SevenNet-0+D3(BJ) (machine-learned potential) predicts that a neutral Te vacancy in α-TeO2 [P41212] (24-atom cell, O-rich) has a formation enthalpy of 1.44 eV.
GGA-PBEsol gives the In3AsSb2 (10-10) surface [P-3m1] (10.6 Å thick) a surface energy γ of 0.57 J/m².
GGA-PBE gives a slab cut parallel to the (100) plane of intermetallic RuNi (approx. thickness: 8 Å, orientation: {111} (parent cubic basis), substitution: Rh for outermost Ni) a density of states within about 0.2 eV of the Fermi energy of 1.501 states/eV per atom.
r²SCAN predicts that the titanium vanadium silicide TiVSi4 [P2_1/m] has a lattice parameter a of 6.812 Å, a b of 3.551 Å, a cell length c of 6.930 Å and a lattice angle β of the conventional cell of 104.7 degrees.
GGA-PBE predicts that the (001) surface of NaIn [Fd-3m] (3.7 Å film) has a density of states within about 0.2 eV of the Fermi energy of 0.482 states/eV per atom.
PBE+D3(BJ) gives WMoS2Te2 [P3m1] a lattice parameter a of 3.313 Å and a cell length c of 25.83 Å.
PET-MAD-S 1.6 (machine-learned potential) predicts that a neutral germanium vacancy defect (next to 4 Ge) in PbSiGe2 [P3m1] (32-site supercell, all Δμ = 0 relative to the elemental phases) has a formation enthalpy of 2.39 eV.
SevenNet-l3i5 (machine-learned potential) gives the (10-10) face of rubidium hexafluorostannate (Rb2SnF6) [P-3m1] (10.7 Å thick) a surface energy γ of 0.18 J/m².
LDA gives the (11-20) face of titanium nickel silicide TiNiSi4 [R-3m] (5.5 Å thick) a WF of 4.77 eV.
GGA-PBEsol gives the C54-titanium disilicide (001) surface (6.4 Å thick) a surface energy γ of 2.15 J/m².
MS2 gives a neutral aluminum vacancy defect (site 4 of 8) in intermetallic Ti3TaAl8 [Imm2] (24-atom host supercell) a density of states within about 0.4 eV of the Fermi energy of 0.476 states/eV per atom.
When MgSiO3 (R-3) is measured, the volume is 8.75 Å³/atom (diffraction). SevenNet-0 (machine-learned potential) gives akimotoite (magnesium metasilicate) [R-3] a cell volume per atom of 9.1 Å³/atom.
GGA-PBE gives the (11-20) face of niobium carbide Nb4C3 [R3m] (4.7 Å thick) a density of states within about 0.2 eV of the Fermi energy of 0.650 states/eV per atom.
Measurements on TiO2 (phase not stated) find an electron affinity of 4.1 eV. GGA-PBEsol predicts that the (010) surface of TiO2 [Pnma] (3.8 Å film) has a conduction band minimum below the vacuum level of 4.33 eV.
PBE+D3(BJ) predicts that Sb4S3Te3 [P1] has a reciprocal of the direction-averaged inverse hole effective mass of 0.215 mₑ.
rev-vdW-DF2 predicts that neutral vanadium on the tungsten site (site 2 of 3) in tungsten vanadium sulfide W3VS8 [Pmm2] (24-atom host supercell) (remark: doubtful) has a density of states within about 0.4 eV of the Fermi energy of 0.354 states/eV per atom.